MgO (Fm-3m), Hf substituting for Mg, 1 in 27 | BEEF-vdW (remark: doubtful: it includes the strain energy of another functional's geometry) | substitution energy 4.78 eV
Hf₂ZrNbN₄ (P-6m2), titanium dopant on a zirconium site, 1-in-4 replacement | r2SCAN meta-GGA | lattice constant a 3.089 Å | lattice constant c 10.96 Å | mean distance from the doped site to its 6 nearest neighbours 2.221 Å | change in volume per atom -1.254 %
wurtzite-stannite Cu₂CdSiS₄, antimony dopant on a cadmium site, 1-in-4 replacement | SevenNet-0+D3(BJ) (machine-learned potential) (remark: doubtful) | substitution energy 1.43 eV
Ag₁₂AlGa₅ (P-62m) | PET-OMat-S (machine-learned potential) | formation energy -0.06 eV/atom
Y2VAsO8 (I-4m2) | LDA+U | electron effective mass 2.17 m_e
BaZn2Sb2 (P-3m1), (10-11) surface, 10.5 Å film | r2SCAN+SOC | ionization potential 3.64 eV
Ta (elemental tantalum) (Im-3m), (001) slab, 8.2 Å thick film | r2SCAN meta-GGA | surface energy 2.68 J/m2 [measured: Ta (bcc, Im-3m): mean surface energy 2.8 J/m²]
InAl₃P₂Sb₂ (11-20) surface (R3m), 10.5 Å thick film | r2SCAN+SOC (remark: doubtful: it includes the strain energy of another functional's geometry) | surface energy 0.62 J/m2
Li₄SrAs₂ (11-20) surface (R-3m), 4.4 Å thick film | r2SCAN meta-GGA | ionization potential 3.01 eV
pyrite PdN2 (Pa-3), (110) surface, 5.1 Å film | DFT (PBEsol) | mean distance to the nearest neighbour 1.381 Å | distance between the film's outermost nuclei 5.213 Å | shortest distance between two atoms 1.124 Å
FeC₆Sn₂N₆ (P-3) | rVV10 | volume 15.8 Å³/atom
BaLaMnNbO₆ (P1), neutral vacancy on the oxygen sublattice (site 1 of 6), supercell of 30 atoms | r2SCAN meta-GGA (remark: not the ground state) | net spin moment of the cell 13 μB | largest spin moment on one atom 4.270 μB
Zr₃O (P6₃22), hydrogen dopant on an oxygen site, 1-in-6 replacement | HSE06 hybrid DFT | density of states within about 0.4 eV of the Fermi level 0.500 states/eV per atom
MgRhIn₂ (001) surface (Cmcm), 12.6 Å thick film | r2SCAN meta-GGA | surface energy 1.03 J/m2
ScHfTe₄ (P2/m) | rMS-RPBEl (remark: doubtful: it includes the strain energy of another functional's geometry) | formation energy -0.89 eV/atom
HfAu5 (C2/m), (100) surface, 8.8 Å film | HSE06 hybrid DFT (remark: doubtful: it includes the strain energy of another functional's geometry) | surface energy 1.09 J/m2
Zr₆NO₂ (001) surface (Pnnm), 4.9 Å thick film | DFT (PBEsol) | density of states within about 0.2 eV of the Fermi level 0.654 states/eV per atom
HfZr₅In₆ (Immm) | r2SCAN+SOC | density of states within about 0.4 eV of the Fermi level 0.600 states/eV per atom
InBNP (Cm) | DFT (PBEsol) | volume 15.6 Å³/atom
YAlGeO₅ (Pbam), gallium dopant on a germanium site, 1-in-4 replacement | r2SCAN meta-GGA | lattice constant a 7.225 Å | lattice constant b 8.376 Å | lattice constant c 5.636 Å | mean distance from the doped site to its 5 nearest neighbours 1.916 Å | change in volume per atom 0.692 %
ceria (CeO2) (Fm-3m), neutral N interstitial, 24-atom cell, O-rich | SevenNet-l3i5 (machine-learned potential) | formation energy 5.10 eV
IrPtGe₂ (P2₁/m), neutral vacancy on the germanium sublattice (6-fold site), supercell of 32 atoms | GAM | density of states within about 0.4 eV of the Fermi level 0.325 states/eV per atom
MgCu5 (F-43m), Zn substituting for Mg, 1 in 4 | DFT (PBEsol) | density of states within about 0.4 eV of the Fermi level 0.336 states/eV per atom
MnCN₂ (manganese(II) carbodiimide) (R-3m), phosphorus dopant on a nitrogen site, 1-in-16 replacement | r2SCAN meta-GGA | calculated widest gap near the Fermi level 1.455 eV | calculated gap between filled and empty levels 1.455 eV [measured: undoped MnCN2 (R-3m): band gap 3.4 eV (powder, 295 K, N K-edge X-ray emission and absorption)]